Simulation summary

Calculations on neodymium gold aluminum germanide (NdAuAl4Ge2) in R-3m (biaxial ε∥ = -1%, (10-10) plane) with PET-OMat-S (machine-learned potential) yield a volume of 20.4 A^3/atom.
Calculations on MoGeSi in Cmcm (+3.38% [100]/[010] shear strain) with WC yield a near-Fermi-level density of states (DOS, window half-width ≈ 0.2 eV) of 0.146 states/eV per atom.
Calculations on gallium molybdenum oxide (Ga2MoO6) in P42/mnm with r2SCAN (remark: without LO-TO splitting) yield a highest-frequency Γ mode without LO–TO splitting of 842 cm-1.
Experimentally, unstrained SiC (3C (zinc blende), F-43m) has a highest zone-centre phonon of 797.5 cm⁻¹ (292 K, FTIR reflectance). Calculations on zinc-blende silicon carbide (-1.5% strain along [001], no Poisson relaxation) with MEAM (force field) (remark: without LO-TO splitting) yield a highest-frequency Γ mode without LO–TO splitting of 1158 cm-1.
Measurements on LaLuO3 (Pnma) find an optical gap of 5.6 eV (at an unstated temperature, on a single crystal). Calculations on lanthanum lutetium oxide in P3m1 (biaxial ε∥ = +1%, (0001) plane) with HSE03 yield a calculated lowest direct bandgap of 5.035 eV.
Calculations on bismuth aluminum oxide (BiAlO3) in R3m (external pressure of 7.5 GPa) with PBEsol yield a hole effective mass (harmonic mean over directions) of 1.394 mₑ.
In experiments on BaSnO3 (cubic perovskite, Pm-3m), the electron mass is 0.19 m_e (film, 1.6e+19 carriers per cm³, n-type, at or below this carrier density). Calculations on cubic barium stannate in Pm-3m (uniaxial strain ε = +0.5% along [001]) with PBEsol yield a CBM effective mass of 0.16 mₑ.
Calculations on Pt2SeTe3 in C2/m with rev-vdW-DF2 yield a formation enthalpy of -0.32 eV per atom.
Calculations on scandium indium nitride (Sc4In3N7) in Cm with PET-OMat-S (machine-learned potential) yield a bulk modulus B of 180 GPa.
Experimentally, unstrained CuBr (F-43m) has a volume of 23.03 Å³/atom (diffraction). With PBEsol, we obtain for gamma-copper(I) bromide in F-43m (uniaxial strain ε = -1% along [111]) a volume of 21.7 A^3/atom.
Calculations on barium strontium chloride (BaSrCl4) in P4/mmm with PET-MAD-S 1.6 (machine-learned potential) yield a formation enthalpy of -2.92 eV per atom.
Calculations on barium titanium niobium oxide (Ba2TiNbO6) in P4/mmm with LAK (remark: doubtful: it includes the strain energy of another functional's geometry) yield a formation enthalpy of -3.30 eV per atom.
Calculations on copper bismuth manganese oxide (Cu2BiMn3O8) in P31c with PBE+U yield a unit-cell parameter a of 6.144 Å and a c of 10.62 Å.
Calculations on zinc metatitanate in C2/m with LDA (remark: doubtful) yield a hole effective mass (harmonic mean over directions) of 1.240 mₑ.
With PET-MAD-S 1.6+D3(BJ) (machine-learned potential), we obtain for Bi4S3Te3 in C2/m a volume of 31.2 A^3/atom.
Calculations on germanium antimonide in P63/mmc with LDA (remark: doubtful) yield a total energy with respect to the NaCl-type structure of 34.98 meV per atom.
With PBEsol, we obtain for tin carbide (Sn2C3) in R3m a volume of 14.0 A^3/atom.
Calculations on NbSn3Se8 in P-6m2 (on the lattice of NbMo3Se8) with rev-vdW-DF2 yield a near-Fermi-level density of states (DOS, window half-width ≈ 0.4 eV) of 0.674 states/eV per atom.
In the lab, PbTiO3 (P4mm) shows a formation enthalpy of -1191 kJ/mol (single crystal, 298 K, Knudsen effusion mass spectrometry with DSC heat capacities). Calculations on tetragonal lead titanate with PBE yield a formation enthalpy of -2.34 eV per atom.
Calculations on indium gallium aluminum arsenide (InGaAl8As10) in Cm (biaxial ε∥ = -1%, (100) plane) with PBE yield a calculated band-gap energy of 1.23 eV.
Calculations on NdLa intermetallic in R-3m (biaxial ε∥ = -1.5%, (0001) plane) with PBE yield a near-Fermi-level density of states (DOS, window half-width ≈ 0.2 eV) of 2.635 states/eV per atom, an average band velocity magnitude at EF of 2.115 10⁵ m/s, a spin polarization near EF of 50.49 %, a highest spin magnetic moment among all atomic sites of 3.293 Bohr magnetons, a strain energy of 2.855 meV per atom and an average in-plane stress (tensile positive) of -0.843 GPa.
Measurements on Si0.5Ge0.5 (diamond-type random alloy, Fd-3m) find a highest zone-centre phonon of 490 cm⁻¹ (film, 300 K, Raman scattering). Calculations on SiGe in Pmma (biaxial ε∥ = +1%, (010) plane) with PBEsol (remark: without LO-TO splitting) yield a highest-frequency Γ mode without LO–TO splitting of 466 cm-1.
With r2SCAN, we obtain for HfSiC2 in P3m1 (remark: doubtful) a formation enthalpy of -0.24 eV per atom.
Calculations on vanadium hafnium silicide (VHfSi2) in Pmmm with PBEsol yield a volume of 14.9 A^3/atom.